When V3C2F (space group P-4m2, #115) is calculated with r²SCAN, the net magnetization is 0.52 μ_B/atom.
When YCoB4 (space group Pbam, #55) is calculated with PBE, the net magnetization is 0.00 μ_B/atom.
We ran LDA on TaW2ReS8 (space group P-6m2, #187) and found that its net magnetization is 0.00 μ_B/atom.
We ran PBE+U on Ba2MnAlF9 (space group P2_1, #4) and found that its net magnetization is 0.39 μ_B/atom.
When GdCr2Cu4Ge6 (space group Cmm2, #35) is calculated with PBE+U, the net magnetization is 0.52 μ_B/atom.
When MnFe4Ni11 (space group Cm) (+2.4% biaxial strain in the (010) plane, other dimensions held) is calculated with PBE, the net magnetization is 1.35 μ_B/atom.
When FeNiO2 (space group P4/mmm, #123) is calculated with r²SCAN+rVV10, the net magnetization is 1.50 μ_B/atom.
We ran PBE on Sr2TiTaSe6 (space group P4/mmm, #123) and found that its net magnetization is 0.02 μ_B/atom.
When Sr2MnCoO6 (space group P4/mmm) (-2.4% biaxial strain in the (100) plane, other dimensions held) is calculated with LDA, the net magnetization is 0.44 μ_B/atom.
We ran PBE on Cs2LiMnC6N6 (space group Fm-3m, #225) (uniaxial strain ε = -3% along [110]) and found that its net magnetization is 0.12 μ_B/atom.
When MnTe (space group P63/mmc) is calculated with revPBE (remark: doubtful: it relaxed to a cell whose proportions differ from the given one's by over 8%), the net magnetization is 2.12 μ_B/atom.
We ran PBE+U on Y2NiTiO6 (space group P21/c) and found that its net magnetization is 0.20 μ_B/atom.
We ran LDA on AgCrSe2 (space group R3m, #160) (opposite spins on successive (10-10) layers) and found that its net magnetization is 0.00 μ_B/atom. Measurements on AgCrSe2 (hexagonal delafossite-type, polar R3m) find a saturation moment per atom of 0.7 μB (single crystal, in a saturating field, pulsed-field magnetization).
When a sheet of LiFeI4 is calculated with AM05, the net magnetization is 0.00 μ_B/atom.
When ilmenite-type MnGeO3 (space group R-3) is calculated with mBJ, the net magnetization is 0.00 μ_B/atom.
When Rb2MnSnO3 (space group Pnma, #62) is calculated with r²SCAN, the net magnetization is 0.00 μ_B/atom.
When CoPd (space group R-3m) is calculated with rSCAN, the net magnetization is 1.14 μ_B/atom. Experiment gives CoPd (alloy, Fm-3m) a saturation moment per atom of 1.165 μB (magnetic induction).
We ran WC on W6CoCu (space group Pm-3) and found that its net magnetization is 0.16 μ_B/atom.
When VWSe2Te2 (space group P3m1, #156) (lattice parameters set to TaWSe2Te2 values) is calculated with PBE, the net magnetization is 0.15 μ_B/atom.
When RuNi2Cu2 (space group I4/mmm, #139) is calculated with PBE, the net magnetization is 0.22 μ_B/atom.
We ran r²SCAN on Fe3Ni2 (space group C2/m) (-2.25% uniaxial strain along [001]) and found that its net magnetization is 1.90 μ_B/atom. As measured, unstrained Fe0.6Ni0.4 (alloy, Fm-3m) has a saturation moment per atom of 1.673 μB (5 K, SQUID magnetometry).
When EuAl2Si2 (space group P-3m1) (on the lattice of CaAl2Si2) is calculated with r²SCAN+rVV10, the net magnetization is 1.38 μ_B/atom. Measurements on unstrained EuAl2Si2 (P-3m1) find a saturation moment per atom of 1.4 μB (single crystal, in a saturating field, 2 K, SQUID magnetisation).
We ran PBE on La2CrFeO6 (space group P4/mmm) (remark: not the ground state) and found that its net magnetization is 0.60 μ_B/atom.
When Co2Cu (space group I4/mcm, #140) (at a pressure of 12 GPa) is calculated with PBE, the net magnetization is 1.10 μ_B/atom.